Calculated properties

Fe3Sn [P6_3/mmc], -0.5% uniaxial strain along [1-100]
functional: PET-OMat-S (machine-learned potential)
atomic volume: 13.9 A^3/atom
experiment: unstrained Fe3Sn (P63/mmc): volume = 13.98 Å³/atom (diffraction)

Li2CoCrO4 [C2/m]
functional: WC
remark: doubtful
CBM effective mass: 1.50 mₑ

FeZnTi2O6 [R3]
functional: PET-OMat-S (machine-learned potential)
K_0: 164 GPa

Sc6Zn5Si [Cmmm]
functional: DFT (r2SCAN)
formation energy per atom: -0.47 eV/atom

TiNbNi2Cu [Ama2]
functional: hybrid DFT (HSE06)
N(E) within ~0.4 eV of E_F: 0.544 states/eV per atom

Hf2TaS4Se2 [Cm]
functional: rev-vdW-DF2
mean bond length between the Ta site and its 6 nearest neighbours: 2.509 Å

Mg3Ni2PdGa3 [P-6], -1% uniaxial strain along [11-20]
functional: vdW-DF
N(E) within ~0.2 eV of E_F: 0.430 states/eV per atom

Na2InGaTe4 [I-42m]
functional: SCAN+rVV10
m_h* (harmonic average over directions): 0.943 mₑ

Lu4Sc2IrO12 [P1]
functional: vdW-DF-C09
largest on-site spin moment: 1.455 μB

ordered Si1.5Ge0.5C [C222]
functional: PET-OMAD-S (machine-learned potential)
formation energy per atom: 0.18 eV/atom

IrCo6Ni5 [Cmmm]
functional: PET-OMat-S (machine-learned potential)
remark: without LO-TO splitting
maximum zone-center phonon frequency (no LO-TO splitting): 264 cm^-1

SrMnSn [P4/nmm], at 2 GPa
functional: GAM
largest on-site spin moment: 4.100 μB

GaN4 [C2/m]
functional: r2SCAN+D3(BJ)
atomic volume: 9.3 A^3/atom

HfNb2Cr2N5 [Imm2]
functional: DFT-PBEsol
atomic volume: 10.0 A^3/atom

DyHgPb [F-43m]
functional: MACE-MPA-0 (machine-learned potential)
atomic volume: 29.6 A^3/atom

Ba2Sr2Zn [I4/mmm], +1.5% uniaxial strain along [100]
functional: DFT-PBEsol
atomic volume: 45.1 A^3/atom

SrVAlS4 [P4/nbm]
functional: hybrid DFT (HSE06)
theoretical energy band gap: 2.36 eV

CuFe2Si [Fm-3m]
functional: DFT-PBEsol
minimum optical phonon frequency ω_min at the Γ point (imaginary modes negative): 235.8 cm^-1

Ag2CuAsO4 [P1]
functional: DFT (r2SCAN)
remark: doubtful: the gap is so narrow that the bands may be inverted
CBM effective mass: 1.15 mₑ

Mg3Al2Se6 [R3]
functional: DFT-PBEsol
C13: 23.06 GPa
C33: 68.12 GPa
C44: 14.05 GPa
Voigt-Reuss-Hill Poisson ratio ν_VRH: 0.306
isotropic aggregate V_P: 3.906 km s⁻¹
transverse wave speed c_T in a polycrystalline solid: 2.065 km s⁻¹

NaBa4Ta3O12 [Im-3m]
functional: HSE06+BSE
lowest direct exciton binding energy: 0.984 eV
optical gap (lowest bright exciton): 3.979 eV
n at 589 nm including e–h interaction: 2.143

Fe7Pd2 [P-3m1]
functional: DFT-PBEsol
formation energy per atom: 0.10 eV/atom

Li2HgSiSSe3 [Cm]
functional: r2SCAN+D3(BJ)
theoretical smallest valence-to-conduction band gap at the same k-point: 1.912 eV

Cd3Be2Se5 [Imm2]
functional: DFT-PBEsol
CBM effective mass: 0.13 mₑ